Calculated properties

With MACE-MPA-0+D3(BJ) (machine-learned potential), we obtain for CaSc2ZrO6 (R3) a shear modulus (VRH average) of 69.32 GPa, a Young's modulus (Voigt–Reuss–Hill average) of 180.0 GPa, a stiffness matrix element C11 of 268.6 GPa, a stiffness matrix element C12 of 130.6 GPa, a stiffness matrix element C13 of 88.78 GPa and a stiffness matrix element C33 of 207.2 GPa.

Calculations on tetragonal copper nitroprusside (FeCuC5N6O) (under biaxial strain of +2.4% in the (001) plane, other dimensions fixed) with r²SCAN (remark: without LO-TO splitting) yield a highest Γ-point phonon frequency of 2245 cm^-1.

Calculations on Zr4CN2 (I-4m2) (on the lattice of Nb4CN2) with PBEsol yield a basal-plane ρe-ph at 300 K of 35.47 μΩ cm, an e-ph resistivity at 300 K (I ∥ c) of 37.73 μΩ cm, an electron-phonon coupling constant λ of 0.870 and an electron mean free path at 300 K of 2.974 nm.

With MS2, we obtain for BaAuGe3 (I4mm) a N(E) within ~0.2 eV of EF of 0.248 states/eV per atom.

Calculations on Ca2AuBi (Fm-3m) with HSE06 yield a lowest zone-center optical phonon frequency (negative if imaginary) of 37.63 cm^-1.

Calculations on CN2OS2 (P212121) with rVV10 (remark: doubtful) yield a hole effective mass mh* harmonically averaged over directions of 6.819 m_e.

In the lab, unstrained ZnSnP2 (I-42d) shows a thermal conductivity of 4.2 W/(m K) (polycrystal, 300 K, flash thermal diffusivity). With PBEsol, we obtain for ZnSnP2 (P-4m2) (-0.8% biaxial strain in the (001) plane) a lowest zone-center optical phonon frequency (negative if imaginary) of 78.17 cm^-1, an average κL at 300 K of 48.16 W/mK, a basal-plane (⊥ c) lattice thermal conductivity at T = 300 K of 49.43 W/mK, a lattice thermal conductivity κL along c at 300 K of 45.60 W/mK and a κl,avg (300 K, no isotope scattering) of 57.59 W/mK.

Calculations on MgGeN2 (R-3m) (-3% biaxial strain in the (10-10) plane) with PET-OMat-S+D3(BJ) (machine-learned potential) yield a cell volume per atom of 9.0 Å^3/atom.

With vdW-DF-cx, we obtain for Ba2TiCuN (P4/mmm) a cell volume per atom of 25.5 Å^3/atom.

With SevenNet-l3i5 (machine-learned potential), we obtain for Ba4Zr3PbO12 (Im-3m) (+1.6% uniaxial strain along [111]) a cell volume per atom of 15.7 Å^3/atom.

Calculations on In2GaN3 (P-3m1) with PBEsol yield a cell volume per atom of 11.5 Å^3/atom.

Calculations on Na2TeBr6 (Fm-3m) with PBEsol+SOC yield a calculated minimum direct band gap of 1.979 eV.

Calculations on Ti2SiAsTe2 (P-4m2) with rVV10 yield an E_f of -0.53 eV/atom.

Calculations on Sc2Cu3Zn (P-3m1) (lattice parameters set to Sc2Ir3Zn values) with r²SCAN yield a mean nearest-neighbor separation of 2.661 Å and a Cu-site bond length averaged over the 8 nearest neighbours of 2.725 Å.

With PET-MAD-S 1.6 (machine-learned potential), we obtain for HgZn2SSe2 (Cm) a shear modulus (VRH average) of 24.36 GPa, a Young's modulus (Voigt–Reuss–Hill average) of 64.29 GPa, a VRH Poisson's ratio of 0.319, a vL (polycrystal) of 3.879 km s⁻¹, a S-wave velocity of the polycrystalline material of 1.998 km s⁻¹ and a Debye temperature from elastic constants of 232.1 K.

Calculations on Mo3WO12 (P1) ((001) plane strained biaxially by -3%) with r²SCAN (remark: doubtful: two programs disagree under PBEsol) yield a shortest W–neighbor distance in the first coordination shell of 1.728 Å and a maximum first-shell bond length around tungsten of 2.358 Å.

In experiments on AlAsO4 (P3121), the volume is 13.66 Å³/atom (diffraction). With r²SCAN, we obtain for aluminium arsenate (P3121) a cell volume per atom of 13.7 Å^3/atom.

With SevenNet-0 (machine-learned potential), we obtain for K2AlInTe4 (I-42m) a bulk elastic modulus of 14 GPa.

Calculations on BaCdOTe (P63mc) with PBEsol (remark: without LO-TO splitting) yield a highest Γ-point phonon frequency of 487 cm^-1.

With PBEsol, we obtain for Sr2Pb (Fm-3m) a hole effective mass mh* harmonically averaged over directions of 0.422 m_e, a shear modulus (VRH average) of 15.19 GPa, a Young's modulus (Voigt–Reuss–Hill average) of 37.86 GPa, a stiffness matrix element C11 of 51.41 GPa and a stiffness matrix element C12 of 11.62 GPa.

With PBEsol, we obtain for CsK2TlCl4 (P2/m) a S-wave velocity of the polycrystalline material of 1.555 km s⁻¹ and a Debye temperature from elastic constants of 160.8 K.

With r2SCAN0, we obtain for Pb4STe3 (C2/m) (+0.75% uniaxial strain along [010]) a calculated minimum direct band gap of 1.916 eV.

Measurements on AgSbF6 (Ia-3) at ambient pressure find a volume of 14.70 Å³/atom (diffraction). With LDA, we obtain for silver hexafluoroantimonate(V) (R-3) (pressure: 12 GPa) a cell volume per atom of 11.4 Å^3/atom.

With r²SCAN, we obtain for Sn2GeSTe2 (P3m1) (pressure: 2 GPa) (remark: without LO-TO splitting) a highest Γ-point phonon frequency of 207 cm^-1.

Calculations on Au2SiS3 (Cmc21) with r2SCAN+D3(BJ) yield a hole effective mass mh* harmonically averaged over directions of 0.620 m_e.

Calculations on GaVO4 (I-4) with vdW-DF-C09 (remark: doubtful: it includes the strain energy of another functional's geometry) yield an E_f of -2.16 eV/atom.

Calculations on ZrSnPtS6 (P3m1) with PET-OMAD-S+D3(BJ) (machine-learned potential) (remark: doubtful: it relaxed to a cell whose proportions differ from the given one's by over 8%) yield a cell volume per atom of 19.1 Å^3/atom.

With AM05, we obtain for Li2CuVS3Se (Cm) an average electron effective mass of 2.04 m_e.

Calculations on Sr2CdIn3 (Cm) with HSE06 yield a cell volume per atom of 29.8 Å^3/atom.

With HSE06, we obtain for Sr3CaCl8 (I4/mmm) a cell volume per atom of 27.8 Å^3/atom.

With MACE-MPA-0 (machine-learned potential), we obtain for Y3Ni2O6 (I4/mmm) a shear modulus (VRH average) of 42.74 GPa, a Young's modulus (Voigt–Reuss–Hill average) of 115.5 GPa, a stiffness matrix element C11 of 264.3 GPa, a stiffness matrix element C12 of 135.6 GPa, a stiffness matrix element C13 of 43.70 GPa and a stiffness matrix element C33 of 217.0 GPa.

Calculations on Sn2GeSi (C2) with PBEsol yield a N(E) within ~0.2 eV of EF of 0.020 states/eV per atom, a shear modulus (VRH average) of 34.92 GPa, a Young's modulus (Voigt–Reuss–Hill average) of 86.97 GPa, a VRH Poisson's ratio of 0.245, an empirical-model Hv of 5.273 GPa and a vL (polycrystal) of 4.496 km s⁻¹.